Calculated properties

We ran PET-OMat-S (machine-learned potential) on PdPt4Ni3 [I4/mmm] (+1% biaxial strain in the (110) plane) and found that its V/N is 14.0 Å3/atom.

When orthorhombic SiS2 is calculated with HSE06+D3, the longest S–neighbour distance in the first coordination sphere is 2.126 angstrom.

When n-butane (C4H10) (P = 2 GPa) is calculated with PBEsol, the theoretical smallest direct gap is 7.140 eV.

We ran PBEsol on Cu4In3Sn3 [P3m1] and found that its N(E) within ~0.2 eV of EF is 0.301 states/eV per atom.

When orthorhombic V2MoS8 [#35] (P = 1.5 GPa) is calculated with HSE06+D3(BJ), the theoretical energy band gap is 0.00 eV.

We ran SevenNet-l3i5 (machine-learned potential) on orthorhombic Ag3SnTe4 [#31] and found that its bulk modulus B0 is 36 GPa.

When HfZr2C2 [Immm] is calculated with r2SCAN, the θD from elastic constants is 491.6 K.

We ran WC on L10 FeNi and found that its magnetic moment per atom is 1.56 μ_B/atom. In the lab, Fe0.5Ni0.5 (alloy, Fm-3m) shows a saturation moment per atom of 1.69 μB (experimental value quoted from Swartzendruber et al.).

We ran r2SCAN on In4AsP3S8Se8 [C2] and found that its formation energy per atom is -0.40 eV atom⁻¹.

We ran PBEsol on monoclinic KBi2NbO6 [#12] (remark: doubtful) and found that its conduction-band effective mass is 1.41 m₀.

When K2ZnCl2Br2 [I4/mmm] is calculated with SCAN, the V/N is 27.9 Å3/atom.

When tetragonal Ir3Pt4Cu [#123] is calculated with r2SCAN+rVV10, the N(E) within ~0.2 eV of EF is 1.256 states/eV per atom.

When RbK4AgAs2 [R-3m] is calculated with LAK (remark: doubtful), the directional harmonic mean hole mass ⟨1/mh*⟩⁻¹ is 1.120 m₀.

We ran r2SCAN+D3(BJ) on trigonal GaAs5Se6Te3 [#156] (-3% isotropic strain within the (0001) plane) and found that its theoretical energy band gap is 0.00 eV.

When WTiSi3C5 [P3m1] is calculated with PET-OMat-S (machine-learned potential), the softest optical mode frequency at q = 0 (negative if unstable) is 65.28 cm⁻¹.

We ran evGW@r2SCAN on scheelite-type RbReO4 (+2% isotropic strain within the (100) plane) and found that its theoretical smallest direct gap is 8.430 eV.

When Fe5CoGa2 [Pbam] is calculated with PBEsol, the reflectivity R(λ = 589 nm) is 68.00 %, the refractive index n (λ = 589 nm) is 2.513, the k (589 nm) is 4.367, the refractive index n (λ = 193 nm) is 1.522 and the k (193 nm) is 2.015.

We ran r2SCAN on cubic MoZn7 [#225] and found that its V/N is 14.3 Å3/atom.

When monoclinic Zr4Pt4SiGe3 [#6] is calculated with HSE06, the N(E) within ~0.4 eV of EF is 0.140 states/eV per atom.

We ran PBEsol on orthorhombic Pb2MgGeS4 [#25] and found that its V/N is 22.0 Å3/atom.

When C5H4N2O2 [P21/m] (at 2 GPa) is calculated with r2SCAN+D3(BJ), the softest optical mode frequency at q = 0 (negative if unstable) is 58.36 cm⁻¹.

We ran PET-OMat-S (machine-learned potential) on rhombohedral Ni6In [#148] and found that its V/N is 12.2 Å3/atom.

When C4H6O2 [P21/c] is calculated with r2SCAN+D4 (remark: doubtful: the cell isn't fully relaxed), the theoretical energy band gap is 5.48 eV.

We ran MACE-MPA-0 (machine-learned potential) on monoclinic HfNb2TiO8 [#10] and found that its softest optical mode frequency at q = 0 (negative if unstable) is 48.07 cm⁻¹.